Calculated properties

PBE predicts that LaLuAl<sub>2</sub>O<sub>6</sub> (R32, rhombohedral) has a directional harmonic mean hole mass ⟨1/m<sub>h</sub>*⟩⁻¹ of 0.943 m₀.

r²SCAN+D3(BJ) gives GaBNAs (P-6m2, hexagonal) a directional harmonic mean hole mass ⟨1/m<sub>h</sub>*⟩⁻¹ of 0.191 m₀.

SCAN predicts that an ultrathin sheet of SnCdSe<sub>2</sub> (cell parameters taken from SnHgSe<sub>2</sub>) has a directional harmonic mean hole mass ⟨1/m<sub>h</sub>*⟩⁻¹ of 0.638 m₀.

WC gives Na<sub>5</sub>LiS<sub>6</sub> (Amm2, orthorhombic) (biaxially strained by +1.6% in the (010) plane) a directional harmonic mean hole mass ⟨1/m<sub>h</sub>*⟩⁻¹ of 0.975 m₀, an energy relative to the unstrained structure of 2.166 meV/atom and an average in-plane stress (σ<sub>xx</sub> + σ<sub>yy</sub>)/2 (tensile > 0) of 0.983 GPa.

LDA gives cubic KTO (biaxially strained by -3.6% in the (001) plane) (remark: doubtful) a directional harmonic mean hole mass ⟨1/m<sub>h</sub>*⟩⁻¹ of 1.357 m₀.

PBE predicts that Zn<sub>4</sub>S<sub>3</sub>Te (Cm, monoclinic) (under 8 GPa pressure) (remark: doubtful) has a directional harmonic mean hole mass ⟨1/m<sub>h</sub>*⟩⁻¹ of 0.349 m₀.

MS2 gives InAl<sub>5</sub>As<sub>6</sub> (P3m1, trigonal) (strained +3.6% in shear between [1-100] and [11-20]) a directional harmonic mean hole mass ⟨1/m<sub>h</sub>*⟩⁻¹ of 0.287 m₀.

LDA predicts that Sc3GaAlN5 (Cm) has a directional harmonic mean hole mass ⟨1/m<sub>h</sub>*⟩⁻¹ of 0.468 m₀.

PBE predicts that InGa<sub>3</sub>Al<sub>2</sub>N<sub>6</sub> (Cm, monoclinic) ((001) in-plane biaxial strain of +1%, no out-of-plane cell relaxation) has a directional harmonic mean hole mass ⟨1/m<sub>h</sub>*⟩⁻¹ of 0.561 m₀, an energy relative to the unstrained structure of 2.754 meV/atom and an average in-plane stress (σ<sub>xx</sub> + σ<sub>yy</sub>)/2 (tensile > 0) of 3.765 GPa.

PBEsol+D3(BJ) gives CsLiSnN<sub>2</sub> (P-4m2, tetragonal) a directional harmonic mean hole mass ⟨1/m<sub>h</sub>*⟩⁻¹ of 1.448 m₀.

PBEsol+D3 predicts that InB<sub>5</sub>N<sub>3</sub>P<sub>3</sub> (Amm2, orthorhombic) has a directional harmonic mean hole mass ⟨1/m<sub>h</sub>*⟩⁻¹ of 0.126 m₀.

LDA gives Cs2Zn3N2Te (P6/mmm) (remark: doubtful) a directional harmonic mean hole mass ⟨1/m<sub>h</sub>*⟩⁻¹ of 0.584 m₀.

GLLB-SC gives ferroelectric lithium tantalate (R3c, rhombohedral) (remark: doubtful) a directional harmonic mean hole mass ⟨1/m<sub>h</sub>*⟩⁻¹ of 2.176 m₀.

GLLB-SC gives 2H-tungsten diselenide (biaxially strained by -3% in the (0001) plane) a directional harmonic mean hole mass ⟨1/m<sub>h</sub>*⟩⁻¹ of 0.561 m₀. Experimentally, WSe2 (1H monolayer, P63/mmc) has a hole mass of 0.4 m_e (monolayer, doped, scanning SET compressibility).

r2SCAN gives HfZrSn<sub>2</sub>S<sub>8</sub> (C2/m, monoclinic) a directional harmonic mean hole mass ⟨1/m<sub>h</sub>*⟩⁻¹ of 0.734 m₀.

r2SCAN predicts that SrGa<sub>2</sub>TiO<sub>6</sub> (R32, rhombohedral) (remark: doubtful) has a directional harmonic mean hole mass ⟨1/m<sub>h</sub>*⟩⁻¹ of 1.973 m₀.